DFT results

Calculations on ZrTaWC3 (space group P-3m1) (P-3m1 order with 0% unlike pairs) with PBEsol yield an average DOS within approximately ±0.4 eV of the Fermi level of 0.326 states/eV per atom and an energy relative to the P3m1 ordering of 23.35 meV per atom. With PBEsol, we obtain for an atomically thin sheet of Fe2S2Se (remark: not the ground state; doubtful) a net magnetic moment μ of 0.30 μB per atom. Calculations on SmMn2Si2 (space group I4/mmm) (-3% biaxial strain in the (001) plane, other dimensions held) with PBEsol+U yield an average DOS within approximately ±0.2 eV of the Fermi level of 1.065 states/eV per atom, a spin polarisation near the Fermi level of 48.60 % and a largest on-site spin moment of 5.445 μB. With SevenNet-l3i5 (machine-learned potential), we obtain for HfWN2 (space group P-6) a lowest optical phonon frequency at Γ (imaginary shown as negative) of 67.69 cm⁻¹. Calculations on NbAg (space group P4/nmm) with r²SCAN yield a lattice parameter a of 3.422 Å, a c of 6.118 Å, a D_calc of 9.307 g cm⁻³, an average nearest-neighbor distance of 2.790 Å, a shortest Ag nearest-neighbour distance of 2.811 Å and a longest center-to-vertex distance in the Ag coordination polyhedron of 3.422 Å. Calculations on WP (space group P6_3mc) with PET-MAD-S 1.6 (machine-learned potential) yield an incompressibility of 122 GPa. With PET-OMat-S (machine-learned potential), we obtain for Co3Ru2PtSi3 (space group Amm2) a lowest optical phonon frequency at Γ (imaginary shown as negative) of -61.84 cm⁻¹. Calculations on CdCrO3 (space group Pnma) with PBE+U yield a largest on-site spin moment of 2.120 μB. Calculations on La3V2B3C3 (space group P6_3/m) with PBE yield a net magnetic moment μ of 0.00 μB per atom. Calculations on RuNiAl2 (space group P4/mmm) (+0.8% uniaxial strain along [001]) with r²SCAN yield an average DOS within approximately ±0.2 eV of the Fermi level of 0.334 states/eV per atom, a mean Fermi velocity ⟨v_F⟩ of 5.446 10⁵ m/s, a total energy per atom referenced to zero strain of 0.752 meV per atom and a stress along the uniaxial loading direction (positive for tension) of 2.224 GPa. Calculations on MgNiO2 (space group R-3m) with r²SCAN yield a net magnetic moment μ of 0.50 μB per atom. Calculations on La4AgAuCu2Se8 (space group P2) (-1.5% uniaxial strain along [010]) with PET-OMat-S (machine-learned potential) yield a total energy per atom referenced to zero strain of 0.580 meV per atom and a stress along the uniaxial loading direction (positive for tension) of -0.510 GPa. With GFN1-xTB (tight binding), we obtain for SnSi5C6 (space group P3m1) a conduction-band effective mass of 0.74 m_0. Calculations on hexagonal BN with LDA yield a C33 of 29.55 GPa, a C44 of 4.32 GPa and a ν_H of 0.221. Measurements on BN (P63/mmc) find a C33 of 27 GPa (hexagonal layered, inelastic x-ray scattering), a C44 of 7.7 GPa (hexagonal layered, inelastic x-ray scattering) and a Poisson's ratio of 0.3 (hexagonal (h-BN)). With PBE, we obtain for RhCo (space group R-3m) (+1.2% biaxial strain in the (11-20) plane) a perpendicular strain ε_⊥ along the (11-20) normal of -0.695 %. Calculations on Sn3GeO8 (space group Cmmm) (-3% uniaxial strain along [001], other dimensions held) with PET-MAD-S 1.6 (machine-learned potential) yield a total energy per atom referenced to zero strain of 15.77 meV per atom and a stress along the uniaxial loading direction (positive for tension) of -15.21 GPa.